Task: estimate the r2SCAN result for Y substituting for La in LaScZn2 (P4/mmm) (1 in 8).
Answer: density of states within about 0.4 eV of the Fermi energy 0.846 states/eV per atom

Q: What does PBEsol give for the (11-20) surface of RhCoNiAl3 (P3m1) (4.1 Å film)?
A: The calculated VBM–CBM gap is 0.00 eV.

Q: What does r2SCAN give for a neutral Cd-site vacancy (VCd) (site 2 of 2) in MgCd2Zn4O7 (No. 8) (42-atom supercell, elemental reference states)?
A: The energy of formation is 3.81 eV.

Q: What does r2SCAN give for a (001)-oriented Pb2PdCl6 surface (No. 14) (8.1 Å thick layer)?
A: The γ_surf is 0.17 J/m2.

Task: estimate the HSE06 result for a (010)-oriented RbCl2F surface (No. 8) (4.6 Å thick layer).
Answer: calculated VBM–CBM gap 4.78 eV

Task: estimate the PBEsol result for Rb2TeSe2 (No. 36).
Answer: B0 19 GPa

Task: estimate the TM result for a (100)-oriented CaPtH4 surface (No. 71) (5.8 Å thick layer).
Answer: E_vac − E_CBM 3.47 eV

Q: What does HSE06 give for CsLiCdO2 (No. 12)?
A: The B0 is 46 GPa.

Q: What does r2SCAN give for Hf2Mo2C3 (C2/m)?
A: The heat of formation is -0.68 eV/atom.

Task: estimate the HSE06 result for neutral Y on the La site (YLa) (site 1 of 2) in La2Y2Sc2O9 (No. 8) (30-atom supercell, elemental reference states) (remark: doubtful: it includes the strain energy of another functional's geometry).
Answer: energy of formation -0.38 eV

Task: estimate the HSE12 result for Ir substituting for Ta (IrTa) (site 1 of 2) in beta-BiTaO4 (1 out of 4) (remark: doubtful).
Answer: calculated maximum bandgap in the neighbourhood of the Fermi energy 2.056 eV
As measured, undoped BiTaO4 (P-1) has a band gap of 2.77 eV (powder, UV-visible diffuse reflectance).

Task: estimate the PBEsol result for a neutral Ni-site vacancy (VNi) (next to 11 Ni and 1 Sb) in Ni8Sb (No. 139) (Ni-rich environment, 27 atoms per supercell).
Answer: energy of formation 1.55 eV

Q: What does HSE06 give for RuNi4Al5 (P4/m)?
A: The density of states within about 0.4 eV of the Fermi energy is 0.337 states/eV per atom.

Q: What does r2SCAN+D3(BJ)-ATM give for A15 Mo3Si (No. 223)?
A: The density of states within about 0.4 eV of the Fermi energy is 0.458 states/eV per atom.

Q: What does PBEsol give for a neutral N vacancy (site 2 of 5) in ScIn4N5 (Cm) (30-atom cell) (remark: doubtful: the moment doesn't fit the electron count, so bands are partly filled on this k-mesh)?
A: The net spin magnetisation per cell is 0.557 μ_B and the maximum spin magnetic moment on a single atom is 0.036 μ_B.

Q: What does SevenNet-0 (machine-learned potential) give for Cs2CuAgCrTe4 (No. 8)?
A: The isotropic shear modulus μ (Hill approximation) is 7.87 GPa, the Hill Young's modulus EH is 21.12 GPa, the highest Γ-point phonon frequency of the simulation cell is 187.2 cm⁻¹, the alloy formation enthalpy from the C2/m parent compounds Cs2Cu2CrTe4 and Cs2Ag2CrTe4 is 8.814 meV per atom, the VRH Poisson's ratio is 0.343 and the polycrystalline longitudinal elastic wave velocity vl is 2.411 km s⁻¹.